We ran PBEsol on Ca3AlO (Pm-3m, no. 221) and found that its cell volume per atom is 22.0 A^3/atom.
We ran SevenNet-0 (machine-learned potential) on Co5Al3 (Cmmm, no. 65) and found that its cell volume per atom is 11.5 A^3/atom.
When Ta2WMoC4 (P3m1, no. 156) is calculated with r2SCAN, the cell volume per atom is 10.9 A^3/atom.
We ran HSE06 on In2SnTeO8 (Cmmm, no. 65) and found that its cell volume per atom is 12.3 A^3/atom.
We ran PET-OMat-S (machine-learned potential) on YBiS (P4/nmm, no. 129) and found that its cell volume per atom is 25.9 A^3/atom.
When CdI2-type SiS2 (P-3m1) is calculated with PET-OMat-S+D3(BJ) (machine-learned potential), the cell volume per atom is 18.0 A^3/atom. Experimentally, SiS2 (I-42d) has a volume of 21.34 Å³/atom (diffraction).
We ran HSE06 on tetragonal PbTiO3 and found that its cell volume per atom is 13.5 A^3/atom. Experiment gives it a volume of 12.63 Å³/atom (diffraction).
We ran BEEF-vdW on PdSiGe2P2 (P1) and found that its cell volume per atom is 18.9 A^3/atom.
We ran HSE06 on MgLaCuP2 (P3m1, no. 156) and found that its cell volume per atom is 20.6 A^3/atom.
When AgCuAl3 (I4mm, no. 107) is calculated with SevenNet-0 (machine-learned potential), the cell volume per atom is 15.4 A^3/atom.
When CdO (Fm-3m, no. 225) is calculated with SevenNet-0 (machine-learned potential), the cell volume per atom is 13.7 A^3/atom. Measurements on it find a volume of 12.95 Å³/atom (diffraction).
We ran LDA on Ti2N2O (Cmc21, no. 36) and found that its cell volume per atom is 15.8 A^3/atom.
When SnSb3Te6 (Cm, no. 8) is calculated with rVV10, the cell volume per atom is 33.9 A^3/atom.
We ran PET-MAD-S 1.6 (machine-learned potential) on La2Au2Cu3Pt (Cm, no. 8) and found that its cell volume per atom is 19.7 A^3/atom.
We ran PBEsol on ZrAuIn (F-43m, no. 216) and found that its cell volume per atom is 22.0 A^3/atom.
We ran rVV10 on WSeTe (Pmmn, no. 59) and found that its cell volume per atom is 24.2 A^3/atom.
When GaAl2AsSb2 (I-4m2, no. 119) is calculated with HSE06, the cell volume per atom is 27.0 A^3/atom.
When Ca3Hf2SnN6 (C2/m) is calculated with MS0, the cell volume per atom is 13.1 A^3/atom.
When YRhCd4 (F-43m, no. 216) is calculated with LDA, the cell volume per atom is 18.9 A^3/atom.
When Li4Sr2AsPH2 (Amm2) is calculated with PET-OMAD-S (machine-learned potential), the cell volume per atom is 16.4 A^3/atom.
When Pt5Cu (C2/m) is calculated with MEAM (force field), the cell volume per atom is 14.6 A^3/atom.
We ran PBEsol on CoPt3Cu8Al2 (Pm) and found that its cell volume per atom is 12.7 A^3/atom.
When YInSnBr6 (P312, no. 149) is calculated with PET-OMAD-S (machine-learned potential), the cell volume per atom is 36.1 A^3/atom.
We ran r2SCAN+D3(BJ) on In2Sb2TeS5 (Cm, no. 8) and found that its cell volume per atom is 25.1 A^3/atom.
We ran rVV10 on Sb2STe2 (R-3m, no. 166) and found that its cell volume per atom is 31.0 A^3/atom.
When Cu3Pd5Sn3 (Cm) is calculated with r2SCAN+rVV10, the cell volume per atom is 15.4 A^3/atom.
When 4H-GeC (P63mc, no. 186) is calculated with PBEsol, the cell volume per atom is 11.9 A^3/atom.
We ran r2SCAN on In4PN3 (P63mc, no. 186) and found that its cell volume per atom is 17.8 A^3/atom.
When perovskite LuGaO3 (Pnma) is calculated with HSE06, the cell volume per atom is 10.7 A^3/atom.
We ran r2SCAN on ScMo2Al4 (I4/mmm) and found that its cell volume per atom is 16.5 A^3/atom.
We ran PBEsol on Zr2CrTiMn2 (Cmcm, no. 63) and found that its cell volume per atom is 15.0 A^3/atom.
When LiAgUF8 (I-4m2) is calculated with LDA+U+SOC, the cell volume per atom is 13.4 A^3/atom.